Computed values

## BaSnHfTiO6 (F-43m)
MACE-MPA-0 (machine-learned potential) results
cell volume per atom: 13.6 Å3/atom

## rock-salt gallium(III) arsenide
PET-OMat-S (machine-learned potential) results
cell volume per atom: 19.5 Å3/atom
experiment: GaAs (F-43m): volume = 22.59 Å³/atom (diffraction)

## SSeTeZn3 (P3m1), -3% isotropic strain within the (11-20) plane
SevenNet-l3i5 (machine-learned potential) results
cell volume per atom: 23.8 Å3/atom

## Al2CuIrPt2 (P-4m2)
MACE-MPA-0 (machine-learned potential) results
cell volume per atom: 17.3 Å3/atom

## copper gallium oxide (CuGaO2) (Cmc21), -0.75% isotropic strain within the (001) plane
rev-vdW-DF2 results
cell volume per atom: 12.1 Å3/atom
experiment: unstrained CuGaO2 (R-3m): volume = 11.32 Å³/atom (diffraction)

## titania (TiO2) (Pnma)
PBEsol results
cell volume per atom: 16.6 Å3/atom
experiment: TiO2 (P42/mnm): volume = 10.39 Å³/atom (diffraction)

## Ni3PtSi4 (Pm), +1.2% [001] uniaxial strain
PET-OMAD-S (machine-learned potential) results
cell volume per atom: 12.7 Å3/atom

## B33 NiZr (Cmcm), under 5 GPa pressure
PW91 results
cell volume per atom: 16.3 Å3/atom
experiment: NiZr (Cmcm) at ambient pressure: volume = 16.65 Å³/atom (diffraction)